TaNbAs4 [Cm], -1.5% uniaxial strain along [001]
functional: MACE-MPA-0 (machine-learned potential)
minimum optical phonon frequency ω_min at the Γ point (imaginary modes negative): 118.7 cm⁻¹

L12 Fe3Ga [Pm-3m]
functional: DFT (PBEsol)
average DOS within approximately ±0.4 eV of the Fermi level: 0.686 states/eV per atom
spin polarisation of the electronic states near the Fermi level: -12.67 %
largest local spin magnetic moment μ_spin: 2.339 μB
lab value: Fe3Ga (Fm-3m): ordered moment 1.5 μB (for Fe, 298 K, site A)

CdAlSbSe [R3m], -3% biaxial strain in the (0001) plane
functional: r2SCAN meta-GGA
strain energy: 17.71 meV atom⁻¹
mean in-plane stress σ∥ (positive = tensile): -3.374 GPa

1T-palladium diselenide, pressure: 4 GPa
functional: r2SCAN+D3(BJ)
remark: without LO-TO splitting
maximum zone-center phonon frequency (no LO-TO splitting): 237 cm⁻¹
lab value: PdSe2 (orthorhombic puckered pentagonal layered, Pbca) at ambient pressure: highest zone-centre phonon 271.5 cm⁻¹ (300 K, Raman)

ZrNi2Ag3 [P6/mmm]
functional: HSE03
remark: without LO-TO splitting
maximum zone-center phonon frequency (no LO-TO splitting): 322 cm⁻¹

Ca2Ga3Ge [Cm]
functional: r2SCAN-L
average DOS within approximately ±0.2 eV of the Fermi level: 0.353 states/eV per atom

15R-silicon carbide, uniaxial [11-20] strain of -1.6%
functional: SevenNet-l3i5 (machine-learned potential)
minimum optical phonon frequency ω_min at the Γ point (imaginary modes negative): 140.6 cm⁻¹

Cs3TeO4F [P-43m]
functional: PBEsol+D4
average volume per atom: 25.1 Å^3/atom